First-principles data

## NiPS₃ [C2/m, No. 12]
vdW-DF2 results
formation energy from the elements: -0.3 eV atom⁻¹

## rhombohedral TiF3 [R-3c]
r2SCAN+D4 results
formation energy from the elements: -3.7 eV atom⁻¹
expt.: formation enthalpy = -1435 kJ/mol (298 K)

## KFeO2 [Pbca]
r²SCAN results
formation energy from the elements: -1.8 eV atom⁻¹
expt.: formation enthalpy = -691 kJ/mol, or -1.79 eV/atom (298 K, thermochemical tables)

## CdCl2-type NiI₂
r2SCAN+D3 results
formation energy from the elements: -0.3 eV atom⁻¹
expt.: formation enthalpy = -22.4 kcal/mol (298 K)

## C15 ScNi₂
MS2 results
formation energy from the elements: -0.5 eV atom⁻¹
expt.: formation enthalpy = -129 kJ/mol (powder, direct synthesis calorimetry)

## tetragonal CeC₂ [I4/mmm, No. 139]
B3LYP results
formation energy from the elements: -0.4 eV atom⁻¹
expt.: formation enthalpy = -97.1 kJ/mol (tetragonal, 298 K)

## tolbachite (CuCl2) [C2/m]
HSEsol results
formation energy from the elements: -0.7 eV atom⁻¹
expt.: formation enthalpy = -220.1 kJ/mol (298 K)

## Cu₂O(SO₄) [C2/m, No. 12]
optB86b-vdW results
formation energy from the elements: -1.0 eV atom⁻¹
expt.: formation enthalpy = -223.8 kcal/mol (single crystal, 298 K)

## Heusler Ni₂MnIn
r2SCAN+D3 results
formation energy from the elements: -0.2 eV atom⁻¹
expt.: formation enthalpy = -98 kJ/mol (give or take 0.021, by direct reaction calorimetry)

## NbI₅ [P1̄, No. 2]
GGA-PBE results
formation energy from the elements: -0.4 eV atom⁻¹
expt.: NbI5 (phase not stated): formation enthalpy = -268.6 kJ/mol (298 K)

## CsBi₃Se₅ [Pnma, No. 62]
vdW-DF2 results
formation energy from the elements: -0.6 eV atom⁻¹

## ZnCo₂O₄ [Fd3̄m, No. 227]
vdW-DF-cx results
formation energy from the elements: -1.3 eV atom⁻¹